First-principles data

Formula & Symmetry & System & Theory & Remark & ε(0) & experiment \\
\hline
rutile MgF₂ & P4₂/mnm & uniaxial strain ∥ [100]: -3% & DFT-PBEsol & - & 5.3 & unstrained MgF2 (P42/mnm): static permittivity = 5 (bulk value) \\
layered hexagonal AlN & - & - & DFT-PBEsol & - & 19.2 & AlN (phase not stated): static permittivity = 8.5 (ceramic, liquid-phase sintered) \\
SeS₂ & C2 & biaxially strained by -1% in the (010) plane & PBE+D3(BJ) & - & 9.9 & - \\
orthorhombic MgGeN₂ & - & - & DFT-PBE & - & 9.4 & - \\
ordered Ga₀.₅Al₀.₅N & P3m1 & - & DFT-r2SCAN & - & 9.0 & - \\
ScAlO₃ & P6₃/mmc & - & DFT-PBEsol & - & 17.0 & - \\
In₂AlGaP₃As & Pmm2 & at a pressure of 1 GPa & DFT-PBE & doubtful & 13.5 & - \\
ordered Sn₀.₅Si₀.₅O₂ & Cmmm & uniaxial strain ∥ [100]: -1.6% & DFT-PBEsol & - & 13.5 & - \\
GaS & P6̄m2 & biaxially strained by +3% in the (0001) plane & PBE+D3(BJ) & doubtful & 9.5 & unstrained GaS (P63/mmc): static permittivity = 8.63 (average over crystal directions) \\
ordered Ga₀.₅Al₀.₅P & P3m1 & - & PBE+D3(BJ) & - & 11.3 & - \\
2H-WSe₂ & - & biaxially strained by +1% in the (0001) plane & DFT (LDA) & - & 13.2 & unstrained WSe2 (P63/mmc): static permittivity = 9 (along c) \\
Cs₂PtH₆ & Fm3̄m & - & DFT-PBEsol & - & 5.8 & - \\